{"compound": "Ba₄Nb₂O₉ (barium niobium oxide)", "space_group": "P2/c", "method": "MS2", "volume [Å³/atom]": 17}
{"compound": "ThMg₃₅B₇₂ (thorium magnesium boride)", "space_group": "Amm2", "method": "r2SCAN", "volume [Å³/atom]": 10}
{"compound": "Pb21V7O27(PO4)7Te", "space_group": "R3", "method": "r2SCAN+rVV10", "volume [Å³/atom]": 15}
{"compound": "LiNi₇Mo₈O₃₂ (lithium nickel molybdenum oxide)", "space_group": "C2", "method": "r2SCAN", "volume [Å³/atom]": 10}
{"compound": "Ga2GeS", "space_group": "I-42d", "method": "r2SCAN", "volume [Å³/atom]": 22}
{"compound": "Zr₃InN (zirconium indium nitride)", "space_group": "Cmcm", "method": "r2SCAN+rVV10", "volume [Å³/atom]": 18}
{"compound": "tin sesquiselenide", "space_group": "R3̄m", "method": "r2SCAN+rVV10", "volume [Å³/atom]": 26}
{"compound": "MgZn₇O₈ (magnesium zinc oxide)", "space_group": "P3m1", "method": "r2SCAN", "volume [Å³/atom]": 12}
{"compound": "Be5Al6Si5As16", "space_group": "P-4", "method": "HSE06", "volume [Å³/atom]": 20}
{"compound": "Y₁₁GaW₁₂O₄₈ (yttrium gallium tungsten oxide)", "space_group": "Cm", "method": "r2SCAN+U", "volume [Å³/atom]": 13}
{"compound": "Cs₂WNIBr₄", "space_group": "I4mm", "method": "HSE06", "volume [Å³/atom]": 39}
{"compound": "Ag₂₄TaO₄(PO₄)₇", "space_group": "I23", "method": "r2SCANh", "volume [Å³/atom]": 14}
{"compound": "gallium monoxide", "space_group": "R3̄m", "method": "rev-vdW-DF2", "volume [Å³/atom]": 13}
{"compound": "Cu₂ReBr₆ (copper rhenium bromide)", "space_group": "P2₁/c", "method": "r2SCAN+rVV10", "volume [Å³/atom]": 25}
{"compound": "BaLa₃Sb₂ (barium lanthanum antimonide)", "space_group": "P4/nmm", "method": "r2SCAN+rVV10", "volume [Å³/atom]": 35}
{"compound": "olivine-type CaYGaO4", "space_group": "Pnma", "method": "r2SCAN+rVV10", "volume [Å³/atom]": 14}
{"compound": "ReAu₁₁Bi₆Sb₁₂Te₆", "space_group": "P3̄", "method": "r2SCAN", "volume [Å³/atom]": 26}
{"compound": "Mg₅Tl₂In₁₂Si₅Sb₂As₂P₂₀", "space_group": "C2", "method": "r2SCAN", "volume [Å³/atom]": 25}
{"compound": "Hf₄Ge₅Se₅", "space_group": "I4mm", "method": "r2SCAN+rVV10", "volume [Å³/atom]": 20}
{"compound": "Ac₂Pd₆Si (actinium palladium silicide)", "space_group": "P3̄m1", "method": "r2SCAN", "volume [Å³/atom]": 20}
{"compound": "intermetallic Sc₂Rh₃Ga₉", "space_group": "C2/c", "method": "r2SCAN", "volume [Å³/atom]": 16}
{"compound": "NdTiSbO6", "space_group": "P-1", "method": "HSEsol", "volume [Å³/atom]": 13}
{"compound": "PtRuCl₆ (platinum ruthenium chloride)", "space_group": "Fdd2", "method": "r2SCAN+U", "volume [Å³/atom]": 23}
{"compound": "PtAg3", "space_group": "I4/mmm", "method": "r2SCAN", "volume [Å³/atom]": 17}
{"compound": "cubic titanium carbide", "experiment": "volume = 10.13 Å³/atom (diffraction)", "method": "PBEsol", "volume [Å³/atom]": 10}
{"compound": "GeAs₂O₅", "space_group": "P2₁", "method": "r2SCAN", "volume [Å³/atom]": 17}
{"compound": "Be₄B₆O₁₃", "space_group": "I4̄3m", "method": "HSE06", "volume [Å³/atom]": 7}
{"compound": "Ca3Sc2Sn3", "space_group": "P63/mcm", "method": "r2SCAN", "volume [Å³/atom]": 28}
{"compound": "RbK₃AcBi₃S₈", "space_group": "R32", "method": "r2SCAN+rVV10", "volume [Å³/atom]": 28}
{"compound": "Bi₃₁TcAs₁₆S₃₂", "space_group": "Pm", "method": "r2SCAN+rVV10", "volume [Å³/atom]": 26}
{"compound": "Pt₁₄CuGe (platinum copper germanide)", "space_group": "R3m", "method": "PBEsol", "volume [Å³/atom]": 15}
{"compound": "NiSnSi2As4", "space_group": "I-42m", "method": "HSE06+D3", "volume [Å³/atom]": 21}